| compound | space group | case | theory | remark | atomic volume [Å3/atom] | expt. |
|---|---|---|---|---|---|---|
| rock-salt SnSe | - | +0.75% biaxial strain in the (111) plane | rMS-RPBEl | - | 27.6 | unstrained SnSe (Fm-3m): volume 27.27 Å³/atom (diffraction) |
| YFe2 | Fd-3m | - | MS-B86bl | doubtful | 16.2 | - |
| RuFe2AlC | P4/mmm | spins parallel | DFT (PBEsol) | - | 11.1 | - |
| GdScSi | I4/mmm | +4.5% biaxial strain in the (001) plane | MACE-MPA-0 (machine-learned potential) | - | 24.5 | - |
| Au3Cu7 | C2/m | -1.2% uniaxial strain along [100] | DFT (PBEsol) | - | 13.1 | - |
| Ti2PtAl3 | R-3m | - | PBEsol+SOC | - | 15.4 | - |
| BaCa2Hg4 | Immm | - | SevenNet-l3i5 (machine-learned potential) | - | 31.9 | - |
| HfV2WO10 | P4 | at 10 GPa | DFT (PBEsol) | - | 11.4 | - |
| Ir2Rh3Ag | P3m1 | +1.5% uniaxial strain along [0001] | PET-MAD-S 1.6 (machine-learned potential) | - | 14.6 | - |
| Cu2Sb-type MnAlGe | P4/nmm | -0.5% uniaxial strain along [100] | DFT (PBEsol) | - | 14.4 | unstrained MnAlGe (P4/nmm): volume 15.15 Å³/atom (diffraction) |
| TiSn2S6 | R-3 | - | rev-vdW-DF2 | - | 21.8 | - |
| RuNi3Ge2Si2 | Amm2 | -2% uniaxial strain along [010] | DFT (PBEsol) | - | 12.4 | - |